DFT results

| formula | symmetry | case | theory | remark | result | lab value |
|---|---|---|---|---|---|---|
| LaAsO3 | P21/m | - | r2SCAN+rVV10 | - | calculated density 6.22 g/cm3; energy relative to competing phases -63 meV/atom; cohesive energy per atom 5.87 eV per atom | - |
| triclinic Sr3Y8CuF32 | P1 | - | r2SCAN0 | the magnetic order is undecided | largest atom-resolved magnetic moment 0.86 μ_B; magnetization 0.02 T | - |
| orthorhombic AgBiO3 (silver bismuthate) | Pnn2 | - | r²SCAN | - | mean atomic volume 15.3 A^3/atom | AgBiO3 (R-3): volume = 14.81 Å³/atom (diffraction) |
| CaCu5-type ThNi5 | - | (30-31)-oriented surface | r²SCAN | - | E_vac − EF 3.95 eV | - |
| monoclinic AgPd3S4 | P2/m | - | r²SCAN | - | mean atomic volume 18.3 A^3/atom | - |
| tetragonal V3WRe4OsAl | I4/mmm | - | r²SCAN | - | G-modulus 158 GPa; Young's modulus 403 GPa | - |
| monoclinic Tl2ThBr6 | P21/c | - | r2SCAN+rVV10 | - | net magnetic moment μ 0.00 μB/atom | - |
| orthorhombic CoRu2Si3 | P212121 | - | r²SCAN | - | calculated density 7.72 g/cm3; energy relative to competing phases 29 meV/atom; cohesive energy per atom 5.79 eV per atom; D(EF) 0.30 per eV per atom | - |
| trigonal LuCuZn2O4 | P-3m1 | (10-10)-oriented surface | r²SCAN | - | IP 4.59 eV | - |
| orthorhombic GaCrMo2O8 | Cmm2 | - | r2SCAN+U | - | largest atom-resolved magnetic moment 2.42 μ_B; magnetization 0.46 T; lowest energy among non-FM spin configurations, referenced to FM 6 meV per magnetic atom | - |
| NiAl2GeO6 | R3 | - | r2SCAN+U | the magnetic order is undecided | magnetization 0.00 T; lowest energy among non-FM spin configurations, referenced to FM -0.4 meV per magnetic atom | - |
| Ge5SbTe7 | Cm | (001) surface | r2SCAN+rVV10 | - | surface energy σ 0.23 J m⁻² | - |